Simulation summary

crystal  space group  functional  result  measured
W3Zn  Pm-3n  DFT (PBEsol)  crystallographic density D_x 17.07 g cm⁻³; mean nearest-neighbour (NN) spacing 2.539 Å; cell length a 4.933 Å; average distance from the W site to its 14 nearest neighbors 2.866 Å  -
cubic intermetallic TiIr4Pt  F-43m  DFT (r2SCAN)  crystallographic density D_x 17.91 g cm⁻³; mean nearest-neighbour (NN) spacing 2.694 Å; cell length a 7.213 Å; average distance from the Ir site to its 6 nearest neighbors 2.550 Å  -
rhombohedral thallium hexafluoroarsenate  R-3m  DFT (r2SCAN)  crystallographic density D_x 5.251 g cm⁻³; mean nearest-neighbour (NN) spacing 1.895 Å; cell length a 7.576 Å; c 7.507 Å; average distance from the As site to its 6 nearest neighbors 1.742 Å  -
rhombohedral lithium strontium antimonide Li4SrSb2  R-3m  hybrid DFT (HSE06)  crystallographic density D_x 3.699 g cm⁻³; mean nearest-neighbour (NN) spacing 2.854 Å; cell length a 4.697 Å; c 25.30 Å; average distance from the Sr site to its 14 nearest neighbors 3.541 Å  -
monoclinic CdHgSb4S8  C2/m  r2SCAN+D3(BJ)  crystallographic density D_x 5.109 g cm⁻³; mean nearest-neighbour (NN) spacing 2.467 Å; cell length a 13.82 Å; lattice constant b 3.917 Å; c 14.12 Å; lattice parameter β (conventional cell) 116.0 °  -
trigonal W3Se4Te2  P-3m1  r2SCAN+rVV10  crystallographic density D_x 9.246 g cm⁻³; mean nearest-neighbour (NN) spacing 2.586 Å; cell length a 3.370 Å; c 20.50 Å; average distance from the W site to its 6 nearest neighbors 2.609 Å  -
orthorhombic intermetallic Mg4Sc4ZnNi  Cmmm  DFT (r2SCAN)  crystallographic density D_x 3.219 g cm⁻³; mean nearest-neighbour (NN) spacing 2.907 Å; cell length a 4.627 Å; lattice constant b 19.34 Å; c 4.625 Å; average distance from the Ni site to its 8 nearest neighbors 2.790 Å  -
Ti4B2PSe  P-6m2  DFT (r2SCAN)  crystallographic density D_x 4.820 g cm⁻³; mean nearest-neighbour (NN) spacing 2.337 Å; cell length a 3.326 Å; c 11.62 Å; average distance from the B site to its 6 nearest neighbors 2.269 Å  -
tetragonal Mg2GeSiAs4  I-4  DFT (r2SCAN)  crystallographic density D_x 3.880 g cm⁻³; mean nearest-neighbour (NN) spacing 2.433 Å; cell length a 5.939 Å; c 10.90 Å; average distance from the As site to its 4 nearest neighbors 2.507 Å  -
orthorhombic Al3PAsSb  C222  DFT (r2SCAN)  crystallographic density D_x 3.549 g cm⁻³; mean nearest-neighbour (NN) spacing 2.466 Å; cell length a 5.776 Å; lattice constant b 17.31 Å; c 5.776 Å; average distance from the Al site to its 4 nearest neighbors 2.503 Å  -
hexagonal Ta2Nb3C2N3  P-6m2  DFT (r2SCAN)  crystallographic density D_x 10.57 g cm⁻³; mean nearest-neighbour (NN) spacing 2.224 Å; cell length a 2.989 Å; c 14.35 Å; average distance from the Nb site to its 6 nearest neighbors 2.247 Å  -
tetragonal Si13C  I-4m2  DFT (r2SCAN)  crystallographic density D_x 2.409 g cm⁻³; mean nearest-neighbour (NN) spacing 2.280 Å; cell length a 3.740 Å; c 37.18 Å; average distance from the Si site to its 4 nearest neighbors 2.311 Å  -
orthorhombic Na3VS2Se2  Fmm2  hybrid DFT (HSE06)  crystallographic density D_x 3.002 g cm⁻³; mean nearest-neighbour (NN) spacing 2.452 Å; cell length a 9.512 Å; lattice constant b 10.83 Å; c 7.346 Å; average distance from the V site to its 4 nearest neighbors 2.210 Å  -
wurtzite-derived Zn2PN3  -  DFT (r2SCAN)  crystallographic density D_x 5.400 g cm⁻³; mean nearest-neighbour (NN) spacing 1.756 Å; cell length a 9.329 Å; lattice constant b 5.448 Å; c 4.931 Å; average distance from the P site to its 4 nearest neighbors 1.661 Å  a = 9.418, b = 5.44, c = 4.948 Å (powder X-ray diffraction, on the paper's own axes)
rhombohedral In4GaSb3As2  R3m  DFT (r2SCAN)  crystallographic density D_x 5.553 g cm⁻³; mean nearest-neighbour (NN) spacing 2.665 Å; cell length a 4.450 Å; c 54.61 Å; average distance from the Sb site to its 4 nearest neighbors 2.773 Å  -
trigonal calcium dysprosium sulfide Ca2DyS3  P-3m1  DFT (PBEsol)  crystallographic density D_x 4.295 g cm⁻³; mean nearest-neighbour (NN) spacing 2.784 Å; cell length a 3.942 Å; c 9.732 Å; average distance from the Dy site to its 6 nearest neighbors 2.779 Å  -
tetragonal intermetallic BaCdCu2Zn  I-4m2  DFT (r2SCAN)  crystallographic density D_x 6.770 g cm⁻³; mean nearest-neighbour (NN) spacing 2.760 Å; cell length a 4.440 Å; c 11.01 Å; average distance from the Cu site to its 5 nearest neighbors 2.643 Å  -
InAl2P2N  Imm2  DFT (r2SCAN)  crystallographic density D_x 3.710 g cm⁻³; mean nearest-neighbour (NN) spacing 2.098 Å; cell length a 3.769 Å; lattice constant b 11.06 Å; c 5.256 Å; average distance from the N site to its 4 nearest neighbors 2.068 Å  -
tetragonal intermetallic ZrScFePd  I4/mmm  DFT (r2SCAN)  crystallographic density D_x 7.230 g cm⁻³; mean nearest-neighbour (NN) spacing 2.776 Å; cell length a 4.583 Å; c 13.05 Å; average distance from Zr to its 13 nearest neighbors 2.966 Å; average distance from Sc to its 13 nearest neighbors 2.965 Å  -
tetragonal intermetallic MgNbPt2  P4/mmm  DFT (r2SCAN)  crystallographic density D_x 13.31 g cm⁻³; mean nearest-neighbour (NN) spacing 2.779 Å; cell length a 2.879 Å; c 7.637 Å; average distance from the Nb site to its 12 nearest neighbors 2.836 Å  -
Ag2InGaS4  I-42m  DFT (r2SCAN)  crystallographic density D_x 4.777 g cm⁻³; mean nearest-neighbour (NN) spacing 2.383 Å; cell length a 5.500 Å; c 12.15 Å; average distance from the S site to its 4 nearest neighbors 2.471 Å  -
monoclinic Sn3Ge3SeS3Te2  Cm  DFT (PBEsol)  crystallographic density D_x 5.677 g cm⁻³; mean nearest-neighbour (NN) spacing 2.670 Å; cell length a 17.90 Å; lattice constant b 4.071 Å; c 8.229 Å; lattice parameter β (conventional cell) 101.5 °  -
monoclinic W4S6TeSe  Cm  HSE06+D3  crystallographic density D_x 8.134 g cm⁻³; mean nearest-neighbour (NN) spacing 2.425 Å; cell length a 11.05 Å; lattice constant b 6.399 Å; c 7.525 Å; lattice parameter β (conventional cell) 119.5 °  -
MoAu2  C2/c  DFT (PBEsol)  crystallographic density D_x 16.69 g cm⁻³; mean nearest-neighbour (NN) spacing 2.780 Å; cell length a 8.447 Å; lattice constant b 4.934 Å; c 5.286 Å; lattice parameter β (conventional cell) 117.8 °  -